Sb4 Se1 Te5 (space group P1) / HSE06 / calculated energy band gap: 0.36 eV
As1 B1 (space group Fmm2) / HSE06 / calculated min. direct gap: 1.042 eV [measured: As1 B1 (F-43m): smallest direct gap 4.12 eV (298 K, ellipsometry)]
O1 Se2 Y2, two-dimensional (2D) nanosheet, keeping the Bi2OSe2 lattice / r²SCAN / IP: 4.88 eV
Ca1 Os1 Se3 (space group I4/mcm) / PBE / formation energy per atom: -0.51 eV per atom
Cd1 H6 Zr1 (space group R-3m) / SevenNet-l3i5 (machine-learned potential) / bulk elastic modulus: 114 GPa
As1 B3 N2 (space group Cm) / mBJ / direction-averaged hole mass mh (harmonic mean): 0.447 m0
rutile TiO2 (space group P4_2/mnm) / HSE06 / calculated energy band gap: 3.31 eV [measured: band gap 3.0 eV (rutile)]
Hf1 O2 (space group I4_1/amd), keeping the TiO2 lattice / PBEsol / lowest zone-centre optic mode frequency (negative when imaginary): -177.0 cm⁻¹ / mean clamped-ion dielectric constant: 4.277 [measured: unstrained Hf1 O2 (phase not stated): electronic permittivity 4 (from refractive index squared)]
Al4 Mg3 N8 Zn3 (space group C2), -3% [010] uniaxial strain / r²SCAN / E_strained − E_unstrained: 6.682 meV/atom / σ_uniaxial (tensile > 0): -6.366 GPa
L21 TaFe2Al / optB86b-vdW / volume: 12.7 Å³ per atom
Ag2 Ni1 Sn1 (space group Pm) / PET-OMat-S (machine-learned potential) / bulk elastic modulus: 83 GPa
Pt2Mo-type VNi2, biaxially strained by -0.75% in the (010) plane / PBEsol / longest Ni–neighbour distance in the first coordination sphere: 2.508 angstrom / strain perpendicular to the (010) plane: 0.996 %
Sb2 Se2 Sn1 Te2 (space group R3m), +2% [1-100] uniaxial strain / LDA / E_strained − E_unstrained: 2.101 meV/atom / σ_uniaxial (tensile > 0): 1.192 GPa
Br6 Cs2 Pb1 Sn1 (space group P4/mmm) / PBE / volume: 42.4 Å³ per atom
S7 Se1 Sn3 V1 (space group P3m1), biaxially strained by -2% in the (0001) plane / rev-vdW-DF2 / electronic DOS in a window of about ±0.4 eV centered on the Fermi energy: 0.273 states/eV per atom / electron spin polarization in an energy window around EF: 68.10 % / maximum local spin moment: 1.162 μB / E_strained − E_unstrained: 7.465 meV/atom / average in-plane stress (σxx + σyy)/2 (tensile > 0): -2.889 GPa
cinnabar-type HgSe / PET-MAD-S 1.6+D3(BJ) (machine-learned potential) / volume: 26.7 Å³ per atom [measured: HgSe (F-43m): volume 28.15 Å³/atom (diffraction)]
Cd1 Pb1 Se1 Te1 (space group R3m) / PET-MAD-S 1.6 (machine-learned potential) / volume: 28.7 Å³ per atom
O4 Sn1 Zn2 (space group Pbam) / PBEsol / formation energy per atom: -1.58 eV per atom
perovskite KMgH3 / SevenNet-l3i5 (machine-learned potential) (remark: without LO-TO splitting) / maximum zone-center phonon frequency (no LO-TO splitting): 899 cm⁻¹
N2 Pb1 Zr1 (space group P3m1) / HSE06 / calculated energy band gap: 1.60 eV
Al1 N2 Y1 (space group R-3m) / r²SCAN / direction-averaged hole mass mh (harmonic mean): 0.462 m0
zinc-blende CdTe (space group F-43m), +1% uniaxial strain along [001] / r²SCAN / E_strained − E_unstrained: 0.246 meV/atom / σ_uniaxial (tensile > 0): 0.241 GPa
Se1 Sn1, two-dimensional (2D) nanosheet, keeping the GeSe lattice / PBEsol / IP: 4.12 eV
O6 Sr2 Ti1 Zr1 (space group P4mm) / PBE / volume: 13.6 Å³ per atom
La1 Zn2 (space group Imma), biaxially strained by +0.8% in the (001) plane / PET-OMAD-S (machine-learned potential) (remark: doubtful: it relaxed to a cell whose proportions differ from the given one's by over 8%) / volume: 20.4 Å³ per atom [measured: unstrained La1 Zn2 (Imma): volume 23.00 Å³/atom (diffraction)]
S1 Se1 W1 (space group Pm), (001) in-plane biaxial strain of -3.6%, no out-of-plane cell relaxation / PBE+D3(BJ) (remark: doubtful) / static dielectric constant: 13.1
C4 Hf2 Nb1 Ta1 (space group Cmmm) / WC (remark: doubtful: it includes the strain energy of another functional's geometry) / energy relative to the P2/m ordering: 18.35 meV/atom
SnGeSe4 (space group P21/c), -0.8% uniaxial strain along [010] / LDA (remark: doubtful) / electronic DOS in a window of about ±0.4 eV centered on the Fermi energy: 0.268 states/eV per atom
4H-SiC (space group P6_3mc), -3% [0001] uniaxial strain / MEAM (force field) / volume: 10.1 Å³ per atom [measured: unstrained SiC (R3m): volume 10.33 Å³/atom (diffraction)]
Hg1 Te6 Zn5 (space group Cm), biaxially strained by -1% in the (100) plane / LDA / direction-averaged hole mass mh (harmonic mean): 0.154 m0
Cu4CoPtNi2 (space group P4/mmm) / MACE-MPA-0 (machine-learned potential) / isotropic shear modulus μ (Hill approximation): 64.74 GPa / VRH Young's modulus: 171.6 GPa / single-crystal elastic constant C11: 205.8 GPa / single-crystal elastic constant C12: 148.5 GPa / single-crystal elastic constant C13: 137.4 GPa / single-crystal elastic constant C33: 214.6 GPa
Si1 Sm1 Zn1 (space group P4/nmm), -1.5% [100] uniaxial strain / PBE / volume: 20.9 Å³ per atom